According to DFT-PBEsol, Ca4RhAu3 (10-10) (space group R-3m, rhombohedral) (film 5.7 angstroms in thickness) has a calculated band-gap energy of 0.0 eV.

According to evGW0@PBEsol, a sheet of HfS2 (space group R-3m) (2 layers) has a calculated band-gap energy of 2.4 eV. In the lab, bulk HfS2 (1T layered, P-3m1) shows a band gap of 2.0 eV.

According to hybrid DFT (HSE06), TaMo2C (11-20) (space group P63/mmc, hexagonal) (film 4.5 angstroms in thickness) has a calculated band-gap energy of 0.0 eV.

According to HSE06@PBE, a two-dimensional structure of Ga4Se3S (space group Cm, monoclinic) (1 layer thick) has a calculated band-gap energy of 3.0 eV.

According to PBEsol+D3(BJ), the (100) surface of wurtzite-derived Mg2SbN3 (space group Cmc21) (15.4 Å film) has a calculated band-gap energy of 1.6 eV.

At the HSE12s level, the (110) surface of Ca2LaIr (space group Pnma) (8.9 Å film) shows a calculated band-gap energy of 0.0 eV.

At the HSE06+D3 level, a sheet of PbZnTe2 (space group R3m) (1 layer) shows a calculated band-gap energy of 1.9 eV.

According to hybrid DFT (HSE06), the (11-20) surface of Ba6Pd2Zn (space group P-31m) (7.9 Å film) has a calculated band-gap energy of 0.0 eV.

According to DFT (LDA), Cd2ZnSe3 (010) (space group Imm2, orthorhombic) (film 18.9 angstroms in thickness) has a calculated band-gap energy of 0.9 eV. When bulk Cd2ZnSe3 (alloy, P63mc) is measured, the band gap is 1.99 eV (295 K, photoluminescence).

At the DFT-PBEsol level, the (010) surface of NaNiO2 (space group P21/c) (13.5 Å film) (remark: doubtful: the gap is so narrow that the bands may be crossed or inverted) shows a calculated band-gap energy of 0.1 eV.

According to DD-r2SCANH, SrCaMg4O6 (space group C2/m) has a calculated band-gap energy of 6.4 eV.

At the OFR2 level, WNi3Pt3Cu5 (space group Cm, monoclinic) shows a calculated band-gap energy of 0.0 eV.